InScZnO₄(112̄0) slab in R3m, 3.4 Å film
functional: PW91
conduction band minimum below the vacuum level: 3.4 eV

CoNiTiSnO₆ in R3
functional: GGA-PBEsol
remark: doubtful: the gap is so narrow that the bands may be crossed or inverted
calculated band gap: 0.1 eV

orthorhombic MgGeN₂(100) slab, 8.2 Å film
functional: LDA
conduction band minimum below the vacuum level: 3.6 eV

hexagonal LiO in P6₃/mmc
functional: MACE-MPA-0 (machine-learned potential)
heat of formation: -1.5 eV atom⁻¹
observed: formation enthalpy = -633 kJ/mol for Li2O2 (298 K)

α-GeTe in R3m, (11-20) surface, 8.3 Å film
functional: PBE0@PBE
conduction band minimum below the vacuum level: 3.6 eV
observed: GeTe (R3m): electron affinity = 4.2 eV (2e+20 carriers per cm³, from Al-Al2O3-GeTe junction, tunnelling)

Sc₄InN₅ in C2/m
functional: GGA-PBEsol
unit-cell edge length a: 10.54 Å
b-axis lattice constant: 3.193 Å
unit-cell parameter c: 7.790 Å

B₈N₄AsP₃ in R3m
functional: SevenNet-0 (machine-learned potential)
bulk modulus: 252 GPa

Pb₅S₃Se₂(112̄0) slab in R3̄m, 6.3 Å film
functional: GGA-PBE
remark: doubtful: it includes the strain energy of another functional's geometry
surface energy: 0.5 J/m²

TiS₂ in P3̄m1, nanosheet, 1 layer
functional: LDA
cleavage energy: 0.4 J/m²

ZrTiO₄ in I4₁/a
functional: GGA-PBE
theoretical density: 5.115 g/cm3
mean nearest-neighbour (NN) spacing: 1.905 Å
unit-cell edge length a: 4.992 Å
unit-cell parameter c: 10.58 Å
Zr–neighbour distance averaged over the 4 closest atoms: 2.154 Å
Ti–neighbour distance averaged over the 4 closest atoms: 1.855 Å
observed: ZrTiO4 (orthorhombic, Pbcn): density = 5.15 g/cm³ (theoretical density from unit cell)

Sn₂Ge₃ in Cm, In replacing Ge (In_Ge) (site 6 of 6), 1 in 18
functional: optB88-vdW
remark: doubtful: it includes the strain energy of another functional's geometry
substitution energy E_sub: 0.4 eV

Hf3ZrC2N2 in Pmm2, neutral Hf vacancy (site 2 of 3), 32-atom cell, from the pure elements
functional: r²SCAN
energy of formation: 4.9 eV

SnGeCSi5 in P1, neutral Ge-on-C antisite, 32-atom cell
functional: r²SCAN
average outward breathing displacement of the defect's nearest neighbours: 0.368 Å
displacement d_max of the most displaced host atom: 0.374 Å

beta-Si₃N₄(0001) slab, 7.3 Å film
functional: r²SCAN
E_vac − E_VBM: 6.0 eV

wurtzite InN in P63mc, (10-10) surface, 6.1 Å film
functional: CHGNet 0.3.0 (machine-learned potential)
surface energy: 0.7 J/m²

GeSi₂O₆ in C2/c
functional: MACE-MPA-0 (machine-learned potential)
heat of formation: -2.5 eV atom⁻¹

PtSeTe(112̄0) slab in P3̄m1, 7.8 Å film
functional: GGA-PBE
mean nearest-neighbour (NN) spacing: 2.562 Å
slab thickness between the outermost nuclei: 6.587 Å
closest atom–atom distance: 2.431 Å

quartz (SiO₂) in P3₂21
functional: Vashishta (force field)
volume: 13 Å3/atom
observed: volume = 12.56 Å³/atom (298 K, diffraction)

Li2AuCd in Fm-3m, Ag substituting for Cd, 1 in 8
functional: r²SCAN
substitution energy E_sub: 0.2 eV

BaHfS₃(112̄0) slab in P3m1, 8.9 Å film
functional: PBE0@PBE
calculated minimum direct energy gap: 3.568 eV

In2SeS in R3m, sheet, 3 layers
functional: PBE+D3(BJ)
calculated minimum direct energy gap: 0.960 eV

HfSnTe₄ in I4̄, under -1.2% of biaxial strain in the (001) plane
functional: HSE
calculated max. energy gap near EF: 0.782 eV
calculated highest occupied to lowest unoccupied eigenvalue gap: 0.782 eV

Ti4Fe5CoGa2 in Amm2
functional: GGA-PBE
remark: doubtful
theoretical density: 6.979 g/cm3
mean nearest-neighbour (NN) spacing: 2.499 Å
unit-cell edge length a: 7.887 Å
b-axis lattice constant: 4.832 Å
unit-cell parameter c: 8.355 Å
Fe–neighbour distance averaged over the 12 closest atoms: 2.623 Å

MgCdZnTe₃(101̄0) slab in P6₃mc, 3.9 Å film
functional: revPBE
E_vac − E_VBM: 5.2 eV